{"formula": "ordered InP0.4As0.4Sb0.2", "sg": "R3m", "xc": "DFT (PBEsol)", "remark": "without LO-TO splitting", "ω_max(Γ) [cm⁻¹]": 310}
{"formula": "cadmium cobalt phosphide CdCo2P2", "sg": "I4/mmm", "xc": "SevenNet-l3i5 (machine-learned potential)", "remark": "without LO-TO splitting", "ω_max(Γ) [cm⁻¹]": 390}
{"formula": "Al3In4N6As", "sg": "R3m", "xc": "PET-OMAD-S (machine-learned potential)", "remark": "without LO-TO splitting", "ω_max(Γ) [cm⁻¹]": 778}
{"formula": "TiAg", "sg": "Pmma", "case": "-1.2% biaxial strain in the (010) plane", "xc": "r2SCAN meta-GGA", "remark": "without LO-TO splitting", "ω_max(Γ) [cm⁻¹]": 231}
{"formula": "PtSn3S6Se2", "sg": "P3m1", "case": "uniaxial strain ∥ [11-20]: +1.2%", "xc": "rVV10", "remark": "without LO-TO splitting", "ω_max(Γ) [cm⁻¹]": 323}
{"formula": "sodium copper phosphide NaCu4P3", "sg": "R-3m", "xc": "MACE-MPA-0 (machine-learned potential)", "remark": "without LO-TO splitting", "ω_max(Γ) [cm⁻¹]": 298}
{"formula": "thortveitite-type scandium pyrosilicate", "case": "under biaxial strain of +3% in the (100) plane", "xc": "DFT (PBEsol)", "remark": "without LO-TO splitting", "ω_max(Γ) [cm⁻¹]": 1117}
{"formula": "indium manganese phosphide InMnP", "sg": "P4/nmm", "xc": "r2SCAN meta-GGA", "remark": "without LO-TO splitting", "ω_max(Γ) [cm⁻¹]": 364}
{"formula": "CsRb3Sr2Ca2As4", "sg": "Fmm2", "case": "at 1 GPa", "xc": "r2SCAN meta-GGA", "remark": "without LO-TO splitting", "ω_max(Γ) [cm⁻¹]": 215}
{"formula": "zirconium carbide Zr3C2", "sg": "P-3m1", "case": "under biaxial strain of +1.5% in the (11-20) plane", "xc": "HSE06 hybrid DFT", "remark": "without LO-TO splitting", "ω_max(Γ) [cm⁻¹]": 576}
{"formula": "TiSi4C5", "sg": "I-4", "xc": "PET-OMAD-S (machine-learned potential)", "remark": "without LO-TO splitting", "ω_max(Γ) [cm⁻¹]": 794}
{"formula": "LiAsSe2", "sg": "R3m", "xc": "DFT (PBEsol)", "remark": "without LO-TO splitting", "ω_max(Γ) [cm⁻¹]": 271}
{"formula": "Zr3GeO8", "sg": "I-42m", "case": "shear strain of +1.5% between the [001] and [110] directions", "xc": "DFT (PBEsol)", "remark": "without LO-TO splitting", "ω_max(Γ) [cm⁻¹]": 737}
{"formula": "magnesium ruthenium oxide MgRuO4", "sg": "Pnc2", "case": "under biaxial strain of +0.8% in the (001) plane", "xc": "DFT (PBEsol)", "remark": "without LO-TO splitting", "ω_max(Γ) [cm⁻¹]": 717}
{"formula": "tetradymite Bi2Te2S", "case": "-3% uniaxial deformation along [11-20], cell otherwise fixed", "xc": "rVV10", "remark": "without LO-TO splitting", "ω_max(Γ) [cm⁻¹]": 189}
{"formula": "zirconium tantalum aluminum carbide ZrTa2AlC2", "sg": "P63/mmc", "xc": "DFT (PBEsol)", "remark": "without LO-TO splitting", "ω_max(Γ) [cm⁻¹]": 641}
{"formula": "Bi3SbSe2Te4", "sg": "R3m", "xc": "HSE06+D3(BJ)", "remark": "without LO-TO splitting", "ω_max(Γ) [cm⁻¹]": 185}
{"formula": "chalcopyrite zinc silicon nitride", "case": "under biaxial strain of -1% in the (110) plane", "xc": "PET-OMat-S (machine-learned potential)", "remark": "without LO-TO splitting", "ω_max(Γ) [cm⁻¹]": 880}
{"formula": "8H-ZnS", "sg": "P63mc", "case": "+1.6% biaxial strain in the (11-20) plane, other dimensions held", "xc": "DFT (PBEsol)", "remark": "without LO-TO splitting", "ω_max(Γ) [cm⁻¹]": 326, "expt.": "unstrained ZnS (F-43m): highest zone-centre phonon = 277 cm⁻¹ (Raman scattering at room temperature)"}
{"formula": "ordered Sc0.5Al0.5N", "sg": "P4/nmm", "xc": "r2SCAN meta-GGA", "remark": "without LO-TO splitting", "ω_max(Γ) [cm⁻¹]": 803}
{"formula": "NaSrP", "sg": "F-43m", "xc": "PBEsol+D3", "remark": "without LO-TO splitting", "ω_max(Γ) [cm⁻¹]": 214}
{"formula": "cadmium gallium bismuth oxide Cd2GaBiO6", "sg": "R3", "xc": "DFT (PBEsol)", "remark": "without LO-TO splitting", "ω_max(Γ) [cm⁻¹]": 609}
{"formula": "MoNa2OF5", "sg": "I4mm", "xc": "r2SCAN meta-GGA", "remark": "without LO-TO splitting", "ω_max(Γ) [cm⁻¹]": 955}
{"formula": "Al4ZnAs4S", "sg": "R3m", "case": "lattice fixed to that of ZnGa4As4S", "xc": "r2SCAN meta-GGA", "remark": "without LO-TO splitting", "ω_max(Γ) [cm⁻¹]": 453}